DFT results

compound & space group & system & method & result & experimental value \\
\hline
tetragonal Cs$_3$Ca$_2$F$_7$ & I4/mmm & - & hybrid DFT (HSE06) & calculated direct band gap 6.01 eV & - \\
hexagonal indium(II) sulfide & P6$_3$/mmc & - & hybrid DFT (HSE06) & calculated direct band gap 1.70 eV; calculated energy gap including spin-orbit interaction 1.70 eV & InS (Pnnm): smallest direct gap = 2.44 eV (single crystal, 300 K, optical measurements); InS (orthorhombic, Pnnm): band gap = 2.11 eV (single crystal, 10 K, optical absorption) \\
monoclinic Sr$_4$Ti$_4$Ge$_5$O$_{22}$ & P2$_1$/c & - & hybrid DFT (HSE06) & calculated direct band gap 3.90 eV; calculated energy gap including spin-orbit interaction 3.90 eV; calculated density 4.72 g/cm^3; decomposition energy ΔE$_d$ (compound minus competing phases) 28 meV atom⁻¹ & - \\
monoclinic Cu$_2$Mg$_{13}$O$_{16}$ & C2/m & - & r²SCANh & calculated direct band gap 2.28 eV; calculated density 4.00 g/cm^3; decomposition energy ΔE$_d$ (compound minus competing phases) 28 meV atom⁻¹ & - \\
monoclinic TlGeCl$_3$ & P2$_1$/m & - & hybrid DFT (HSE06) & calculated direct band gap 4.01 eV & - \\
AgBeAlTe3 & Cc & no spin & r²SCAN+rVV10 & calculated direct band gap 2.04 eV & - \\
trigonal Mn$_2$GeO$_6$ & P-31m & - & hybrid DFT (HSE06) & calculated direct band gap 3.03 eV & - \\
monoclinic In$_3$P$_3$Se$_4$S$_8$ & C2 & - & HSE06+D3 & calculated direct band gap 3.18 eV; calculated energy gap including spin-orbit interaction 2.93 eV; calculated density 3.85 g/cm^3; decomposition energy ΔE$_d$ (compound minus competing phases) 27 meV atom⁻¹ & - \\
Ba3PtZrSe2S4 & Cc & - & hybrid DFT (HSE06) & calculated direct band gap 2.44 eV & - \\
trigonal cesium aluminum tungstate & P-3m1 & - & hybrid DFT (HSE06) & calculated direct band gap 6.31 eV & - \\
ZnZrN2 & R-3m & - & hybrid DFT (HSE06) & calculated direct band gap 3.52 eV; calculated density 6.80 g/cm^3 & - \\
Cs6Ag3Ta2SbTe12 & Cc & - & hybrid DFT (HSE06) & calculated direct band gap 2.03 eV; calculated energy gap including spin-orbit interaction 1.90 eV & - \\
tetragonal ordered Mg$_{0.5}$Zn$_{0.5}$Te$_{0.25}$S$_{0.75}$ & P-4m2 & - & hybrid DFT (HSE06) & calculated direct band gap 2.45 eV; calculated energy gap including spin-orbit interaction 2.21 eV & - \\
orthorhombic SiAsSe & Pnna & - & r²SCAN+rVV10 & calculated direct band gap 2.43 eV & - \\
trigonal lithium zirconium nitride & P-3m1 & - & DFT (r2SCAN) & calculated direct band gap 2.80 eV & - \\
monoclinic Na$_4$(BH$_4$)$_3$Br & P2/c & - & hybrid DFT (HSE06) & calculated direct band gap 7.08 eV & - \\
orthorhombic dilithium acetylide & Immm & - & hybrid DFT (HSE06) & calculated direct band gap 4.72 eV & - \\
3R-zirconium(II) chloride & - & - & hybrid DFT (HSE06) & calculated direct band gap 2.04 eV & - \\
Nb4KrF22 & P-1 & - & hybrid DFT (HSE06) & calculated direct band gap 5.60 eV & - \\
tetragonal NaLiO & P4/nmm & - & hybrid DFT (HSE06) & calculated direct band gap 5.10 eV & - \\
orthorhombic WSiS$_4$ & Pca2$_1$ & - & HSE06+D3 & calculated direct band gap 2.51 eV; calculated energy gap including spin-orbit interaction 2.22 eV; calculated density 4.28 g/cm^3; decomposition energy ΔE$_d$ (compound minus competing phases) 48 meV atom⁻¹ & - \\
rhombohedral Li$_3$LaAs$_2$ & R-3m & - & hybrid DFT (HSE06) & calculated direct band gap 1.27 eV; calculated energy gap including spin-orbit interaction 0.85 eV & - \\
orthorhombic BaVO$_3$Br & Pnma & - & r²SCAN0 & calculated direct band gap 4.70 eV; calculated density 3.70 g/cm^3; decomposition energy ΔE$_d$ (compound minus competing phases) 78 meV atom⁻¹ & - \\
monoclinic RbSiF$_5$ & P2$_1$/c & - & hybrid DFT (HSE06) & calculated direct band gap 10.10 eV & - \\